First-principles data

RPBE predicts that the (20-23) surface of Li7Cd2 [P-3m1] has a RPBE molecular adsorption energy of CO2 of -2.05 eV.
HSEsol gives Nd8Ag7LiCs16Br48 [Fm-3m, cubic] (remark: 4f levels left out) a calculated band-gap energy of 4.5 eV.
DFT (r2SCAN) predicts that a neutral iron monovacancy (V_{Fe}) in Fe-Pt compound FePt2 [I4/mmm, tetragonal] has a M_tot(with vacancy) − M_tot(pristine) of -3.21 Bohr magnetons.
hybrid DFT (HSE06) gives the scandium indium selenide Sc2InSe4 [C2/m, monoclinic] a calculated direct gap Eg^dir of 2.10 eV.
DFT (r2SCAN) gives the (001) surface of Zr6Ni2N [C2/m] (no spin) a surface formation energy of 1.8 J m⁻².
r2SCANh gives La3BiO6 [R-3] an enthalpy of formation of -3.1 eV per atom.
DFT (r2SCAN) gives the Ir-Zn-Ga compound Ir5ZnGa4 [P4/mmm, tetragonal] a compression modulus of 245 GPa.
DFT (r2SCAN) predicts that Ge5Te6(13-1) surface [C2/m, monoclinic] has a surface formation energy of 0.1 J m⁻².
DFT (r2SCAN) predicts that the manganese iron germanide Mn2FeGe3 [Cmmm, orthorhombic] has a G-modulus of 84 GPa and an elastic modulus of 206 GPa.
the study of a defect in HSE06 (with r2SCAN's lattice and size correction) gives V on Mg's site in Ca3MgO4 [Cmmm] a depth of the defect donor level from the conduction band edge (HSE06 hybrid functional) of 2.57 eV and a deepest defect level from the nearest band edge (HSE06) of 2.57 eV.
DFT (r2SCAN) predicts that Mo16Hf16C31S [R3m, rhombohedral] (no spin) has a theoretical density of 10.78 g cm⁻³, an energy of cohesion of 7.25 eV per atom and a density of states at the Fermi level of 0.208 per eV per atom.
DFT (r2SCAN) gives the (102) face of U-Fe-Al compound UFeAl [Amm2, orthorhombic] a surface formation energy of 1.5 J m⁻².
DFT (r2SCAN) predicts that the (1-10) surface of Y15Ag16SbSe32 [P1] (remark: perhaps lowered by a distortion) has a surface formation energy of 0.5 J m⁻².
r2SCANh predicts that the silver copper selenide AgCuSe2 [P21/c, monoclinic] has an atomic volume of 20 A^3/atom.
derived from HSE06, and from the study of self-trapping (r2SCAN, with the carrier's self-interaction removed), with any spin-orbit correction predicts that CaBi2Ta2O9 (calcium bismuth tantalate) [Cmc21, orthorhombic] has a calculated Eg (incl. any SOC shift) − STH level depth of 2.71 eV.
r2SCAN+rVV10 predicts that the rubidium molybdenum selenide Rb2MoSe4 [Pnma, orthorhombic] has a compression modulus of 18 GPa.
the study of a defect (r2SCAN, against HSE06's band edges) gives iron substituting for indium (Fe_{In}) in InS (indium(II) sulfide) [Pnnm, orthorhombic] a formation energy of the defect with the Fermi level at mid-gap, under growth conditions that favour it of 1.34 eV.
DFT (r2SCAN) gives the erbium copper aluminum silicide Er3CuAl3Si2 [P-62m, hexagonal] (remark: 4f moments left out) a net magnetization of 0.0 Bohr magnetons per atom.
the study of adsorption in HSE06 (starting from r2SCAN's structures) gives the (001) face of zirconium molybdenum nitride ZrMoN [P4/nmm, tetragonal] a HSE06 adsorption energy of CO of -0.60 eV.
DFT (r2SCAN) gives the lanthanum silver telluride La5AgTe4 [C2/m, monoclinic] an enthalpy of formation of -1.5 eV per atom.
DFT (r2SCAN) predicts that Zr3Te2S4 [P3m1, trigonal] has an atomic volume of 27 A^3/atom.
r2SCAN+rVV10 predicts that the lanthanum bismuth oxide LaBiO3 [C2/c, monoclinic] has a theoretical density of 7.02 g cm⁻³, a formation energy with respect to competing phases of 101 meV atom⁻¹ and an energy of cohesion of 5.55 eV per atom.
DFT (r2SCAN) gives the (110) face of scandium molybdenum oxide ScMo2O6 [P42/mnm, tetragonal] a surface formation energy of 0.8 J m⁻².
G0W0 from r2SCAN gives half-Heusler PtTiGe [F-43m, cubic] (start: r²SCAN) a minimum over k of Ec(k) − Ev(k) in r2SCAN-based G0W0 of 2.06 eV and an Eg,dir − Eg (G0W0 on r2SCAN) of 0.86 eV.
DFT (r2SCAN) predicts that the yttrium bismuth rhodium oxide Y6Bi17RhO36 [P1, triclinic] has a compression modulus of 48 GPa.
hybrid DFT (HSE06) gives Ca2MoO4 [Pbca] a static dielectric constant ε0 of 16.
hybrid DFT (HSE06) gives the lead zinc telluride Pb15ZnTe16 [Im-3m, cubic] an atomic volume of 34 A^3/atom.
r2SCAN+rVV10 predicts that AlGePo [P-3m1, trigonal] has an enthalpy of formation of -0.2 eV per atom.
r2SCAN+rVV10 gives ilmenite LN (no spin) an atomic volume of 11 A^3/atom. Experimentally, LiNbO3 (R-3) has a volume of 11.26 Å³/atom (diffraction).
DFT (r2SCAN) gives the tantalum vanadium nickel carbide Ta6V3Ni3C2 [Imm2, orthorhombic] a G-modulus of 133 GPa and an elastic modulus of 339 GPa.
r2SCAN+rVV10 gives the Ca-Ag-Zn compound CaAgZn [C2/m, monoclinic] an atomic volume of 21 A^3/atom.
hybrid DFT (HSE06) predicts that the lead lanthanum yttrium oxide PbLa7Y24O48 [R-3, rhombohedral] has a calculated band-gap energy of 1.1 eV.